Calculated properties

tetragonal InAgTe2 (space group I-42d), (001) slab, a half-occupied layer of Te termination above AgIn, from the bulk band edges / r2SCAN+rVV10 / ionization potential (IP): 4.65 eV
orthorhombic Ca2GeS4 (space group Pnma), (010) slab, a half-occupied layer of Ca termination above S, from the bulk band edges / r2SCAN+rVV10 / ionization potential (IP): 5.98 eV
alpha-MnSe (space group Fm-3m), (311) slab, a half-occupied layer of Se termination above Mn, from the bulk band edges / HSE06 / ionization potential (IP): 5.63 eV
rhombohedral SnIn2CaO6 (space group R3), (11-20) slab, O termination above O and O, from the bulk band edges / r²SCAN / ionization potential (IP): 7.35 eV
cubic ordered Cd0.25Zn0.75S (space group P-43m), (100) slab, a half-occupied layer of Zn termination above 2 S, from the bulk band edges / r²SCAN / ionization potential (IP): 5.91 eV
tetragonal WCaBa2O6 (space group I4/m), (110) slab, O termination above CaWO2, from the bulk band edges / r²SCAN / ionization potential (IP): 5.86 eV
tetragonal ZnMgSi2As4 (space group I-4), (110) slab, As termination above ZnSi, from the bulk band edges / HSE06 / ionization potential (IP): 5.63 eV
Ge2SeS (space group Pmc21), (010) surface, ending in Ge over S, from the bulk band edges / r2SCAN+rVV10 / ionization potential (IP): 4.86 eV; vs observed: Ge2SeS (alloy, Pnma): ionisation energy 5.6 eV (XPS)
monoclinic Ir2Y5O12 (space group C2/m), (11-2) slab, O termination above IrO4, from the bulk band edges / r²SCAN / ionization potential (IP): 4.69 eV
monoclinic La2LiSbO6 (space group P21/c), (011) slab, a half-occupied layer of Li termination above O, from the bulk band edges / r²SCAN / ionization potential (IP): 5.45 eV
monoclinic Ga2Sr3As4 (space group C2/c), (001) slab, a half-occupied layer of Sr termination above GaAs, from the bulk band edges / r2SCAN+rVV10 / ionization potential (IP): 3.54 eV
tetragonal AlGaAg2Te4 (space group I-4), (110) slab, Te termination above AgGa, from the bulk band edges / r2SCAN+rVV10 / ionization potential (IP): 5.23 eV